crystal; symmetry; case; method; off-diagonal share of the lattice thermal conductivity at 300 K in an MLIP-based BTE calculation [%]; relative contribution of four-phonon processes to the scattering of heat-carrying modes at 300 K, from the Boltzmann transport equation with a machine-learned potential [%]; κ-weighted median phonon MFP (MLIP, BTE, 300 K) [nm]; a-axis lattice thermal conductivity at 300 K (BTE, machine-learned potential) [W/(m·K)]; BTE-calculated LTC along the b axis at 300 K using a machine-learning force field (MLFF) [W/(m·K)]; c-axis phonon thermal conductivity κ_ph at T = 300 K (Boltzmann transport equation, MLFF) [W/(m·K)]; experiment
Zn2SrO3; P212121; temperature: 300; Boltzmann equation in PET-MAD, on a structure that the potential relaxed and DFT didn't; 29.00; 11.0; 6.2; 2.20; 1.27; 1.27; -
δ-aluminum oxyhydroxide; Pmn21; temperature: 300, grain: 20; Boltzmann equation in PET-MAD, on a structure that the potential relaxed and DFT didn't; 1.25; 4.6; 21.5; 34.19; 20.80; 23.19; thermal conductivity 10.9 W/(m K) (polycrystal, 295 K, time-domain thermoreflectance)
MgSiN2; Pna21; temperature: 300; Boltzmann equation in PET-MAD, on a structure that the potential relaxed and DFT didn't; 0.69; 1.9; 181.3; 46.42; 49.73; 49.53; -
zinc-blende BeSe; F-43m; temperature: 300; Boltzmann equation in PET-MAD, on a structure that the potential relaxed and DFT didn't; 0.49; 8.5; 133.6; 103.43; 103.43; 103.43; -
MoMg3N4; Pmn21; temperature: 300; Boltzmann equation in PET-MAD, on a structure that the potential relaxed and DFT didn't; 0.80; 3.1; 144.4; 40.11; 30.56; 39.21; -
lanthanum stannate; Fd-3m; temperature: 300, grain: 20; Boltzmann equation in PET-MAD, on a structure that the potential relaxed and DFT didn't; 8.07; 9.5; 52.2; 5.89; 5.89; 5.89; -
NaGe3P3; Pmc21; temperature: 300; Boltzmann equation in PET-MAD, on a structure that the potential relaxed and DFT didn't; 2.58; 10.7; 22.8; 9.09; 0.83; 1.94; -
Ga3PO7; R3m; temperature: 300; Boltzmann equation in PET-MAD, on a structure that the potential relaxed and DFT didn't; 6.81; 29.6; 24.9; 4.99; 4.99; 5.35; -
SnPN3; P21; temperature: 300; Boltzmann equation in PET-MAD, on a structure that the potential relaxed and DFT didn't; 0.91; 7.5; 169.2; 8.86; 13.85; 9.63; -
cadmium telluride; F-43m; temperature: 300; Boltzmann equation in PET-MAD, on a structure that the potential relaxed and DFT didn't; 2.10; 37.2; 176.1; 5.59; 5.59; 5.59; thermal conductivity 7.5 W/(m K) (300 K)
In2AlP3; Cc; temperature: 300; Boltzmann equation in PET-MAD, on a structure that the potential relaxed and DFT didn't; 0.45; 10.1; 492.7; 23.06; 19.05; 24.12; -
ZnHg3Te4; I-42m; temperature: 300; Boltzmann equation in PET-MAD, on a structure that the potential relaxed and DFT didn't; 7.52; 34.6; 95.6; 1.08; 1.08; 1.02; -